{"compound": "Al4As3P", "space_group": "P-43m", "method": "r2SCANh", "calculated widest gap in the density of states around E_F [eV]": 2.197, "calculated gap between the highest occupied and lowest unoccupied levels [eV]": 2.197}
{"compound": "Sn2PtS6", "space_group": "P-3m1", "system": "nitrogen substituting for sulfur (NS) (site 1 of 3), substituted fraction x = 1/24", "method": "GGA-PBE", "calculated widest gap in the density of states around E_F [eV]": 0.390, "calculated gap between the highest occupied and lowest unoccupied levels [eV]": 0.390}
{"compound": "B20 CoSi", "space_group": "P213", "system": "(001) surface, 6.6 Å film", "method": "GGA-PBEsol", "surface energy per unit area [J/m^2]": 2.23}
{"compound": "TaNbAsP", "space_group": "Imm2", "method": "LAK", "density of states within about 0.4 eV of the Fermi energy [states/eV per atom]": 0.175}
{"compound": "CdZn3S4", "system": "film, in (11-20) orientation,, ≈8-Å-thick layer with the outermost S substituted by Te, indices in the ordered crystal's lattice basis", "method": "GGA-PBE", "EA [eV]": 3.73}
{"compound": "KCu3S2", "space_group": "C2/m", "system": "neutral antisite sulfur on the copper sublattice (SCu) (10-fold site), 36-site supercell, all Δμ = 0 relative to the elemental phases", "method": "TPSS", "remark": "doubtful: it includes the strain energy of another functional's geometry", "E_form [eV]": 1.46}
{"compound": "(1 1 0) B2 CoAl surface", "system": "10.0 Å thick", "method": "GGA-PBE", "electron work function [eV]": 4.86}
{"compound": "SrB4S7", "space_group": "Pmn2_1", "system": "lanthanum substituting for strontium (LaSr), substituted fraction x = 1/4", "method": "GGA-PBEsol", "calculated widest gap in the density of states around E_F [eV]": 2.128, "calculated gap between the highest occupied and lowest unoccupied levels [eV]": 0.000}
{"compound": "WTaS4", "space_group": "P-6m2", "system": "neutral tantalum-site vacancy (VTa), 24-site supercell, all Δμ = 0 relative to the elemental phases", "method": "LDA", "remark": "doubtful: it includes the strain energy of another functional's geometry", "E_form [eV]": 5.80}
{"compound": "NbWTi2O8", "space_group": "Pm", "system": "fluorine substituting for oxygen (FO) (site 7 of 8), x_F = 12.5%", "method": "GGA-PBE", "density of states within about 0.4 eV of the Fermi energy [states/eV per atom]": 0.522}
{"compound": "HfZrVSe6", "space_group": "P3m1", "system": "isolated sheet, 2 ML", "method": "LDA", "density of states within about 0.2 eV of the Fermi energy [states/eV per atom]": 0.575, "degree of spin polarisation around E_F [%]": 48.68, "highest spin moment of any atom [μ_B]": 1.640}
{"compound": "KHg2", "system": "film, in (110) orientation,, thickness ≈ 9 Å, Au substituted for the outermost Hg", "method": "r²SCAN", "density of states within about 0.2 eV of the Fermi energy [states/eV per atom]": 0.331}
{"compound": "WMoAgAl5", "space_group": "P4/mmm", "system": "Mg substituting for Ag, 1 in 4", "method": "r²SCAN", "remark": "doubtful: the average over energy may be far from the value at the Fermi level itself, and can even change the other way", "density of states within about 0.4 eV of the Fermi energy [states/eV per atom]": 0.195}
{"compound": "In3GaSe3S", "space_group": "P3m1", "system": "antimony substituting for selenium (SbSe) (site 1 of 3), substituted fraction x = 1/12", "method": "PBE+D3(BJ)", "remark": "doubtful", "substitution energy E_sub [eV]": 2.04}
{"compound": "(1 0 0) TiGaSb surface", "space_group": "Fdd2", "system": "4.0 Å thick", "method": "rev-vdW-DF2", "remark": "doubtful: it includes the strain energy of another functional's geometry", "surface energy per unit area [J/m^2]": 1.09}
{"compound": "2H-TaS2", "space_group": "P63/mmc", "system": "sheet, 1 layer", "method": "WC", "electron work function [eV]": 5.94, "measured": "TaS2 (P63/mmc): work function = 5.6 eV"}
{"compound": "(1 0 0) Sr2ZrTiO6 surface", "space_group": "I4/m", "system": "11.4 Å thick", "method": "vdW-DF-C09", "ionisation energy [eV]": 5.95}
{"compound": "alpha-GeSe", "system": "isolated sheet, 3 ML", "method": "LDA", "EA [eV]": 3.88, "measured": "GeSe (Pnma): electron affinity = 4.27 eV (ionisation energy less the band gap)"}
{"compound": "(1 1 1) L12 TaCo3 surface", "space_group": "Pm-3m", "system": "8.3 Å thick", "method": "GGA-PBE", "remark": "doubtful: it includes the strain energy of another functional's geometry", "surface energy per unit area [J/m^2]": 2.77}
{"compound": "GaBP2", "space_group": "R3m", "system": "neutral antisite phosphorus on the boron sublattice (PB), 28-site supercell, all Δμ = 0 relative to the elemental phases", "method": "r²SCAN", "E_form [eV]": 1.63}
{"compound": "Hg3S2Te", "space_group": "P3m1", "system": "(11-20) surface, 4.4 Å film", "method": "GGA-PBEsol", "remark": "doubtful: it includes the strain energy of another functional's geometry", "surface energy per unit area [J/m^2]": 0.20}
{"compound": "YScInN3", "space_group": "Imm2", "system": "neutral antisite scandium on the yttrium sublattice (ScY), supercell of 30 atoms", "method": "GGA-PBEsol", "average displacement of first-nearest-neighbor atoms away from the defect site [Å]": -0.072, "max. displacement of host atoms [Å]": 0.079}
{"compound": "Ta2NbWMo2", "space_group": "Cmm2", "system": "(010) surface, 6.9 Å film", "method": "GGA-PBEsol", "surface energy per unit area [J/m^2]": 2.95}
{"compound": "MoReS2Te2", "space_group": "Imm2", "method": "r²SCAN", "a [Å]": 7.023, "lattice parameter b [Å]": 7.350, "unit cell dimension c [Å]": 10.31}
{"compound": "Y2Ti2GeSi", "space_group": "P4mm", "system": "tin substituting for germanium (SnGe), substituted fraction x = 1/4", "method": "LAK", "density of states within about 0.4 eV of the Fermi energy [states/eV per atom]": 0.895}
{"compound": "delafossite CuInO2", "space_group": "R-3m", "system": "F substituting for O, 1 in 14", "method": "GGA-PBE", "remark": "doubtful: it includes the strain energy of another functional's geometry", "substitution energy E_sub [eV]": -0.30}
{"compound": "PbZrSe2S", "space_group": "Cm", "method": "rev-vdW-DF2", "mean separation ⟨d⟩ between selenium and its 3 closest neighbors [Å]": 2.759}
{"compound": "Zr2N", "space_group": "P4_2/mnm", "method": "GGA-PBEsol", "a [Å]": 5.371, "unit cell dimension c [Å]": 3.275, "density [g cm⁻³]": 6.905, "nearest-neighbor distance averaged over all atoms [Å]": 2.250, "min. internuclear distance [Å]": 2.250}
{"compound": "B6AsP2Sb3", "space_group": "P31m", "method": "GGA-PBE", "remark": "doubtful: the gap is so narrow that the bands may be inverted", "harmonic average of the effective mass of holes over crystal directions [m_0]": 0.327}
{"compound": "(1 0 0) KAgSb2S4 surface", "space_group": "C2", "system": "6.8 Å thick", "method": "r2SCANh", "EA [eV]": 2.86}
{"compound": "In2TeSe", "space_group": "Cm", "system": "sheet, 2 layers", "method": "PBE+D3(BJ)", "nearest-neighbor distance averaged over all atoms [Å]": 2.720, "separation of the outermost nuclei along the surface normal [Å]": 14.37, "average spacing between neighboring layers [Å]": 8.587}
{"compound": "1T-HfSe2", "space_group": "P-3m1", "system": "sheet, 1 layer", "method": "LDA", "ionisation energy [eV]": 5.58}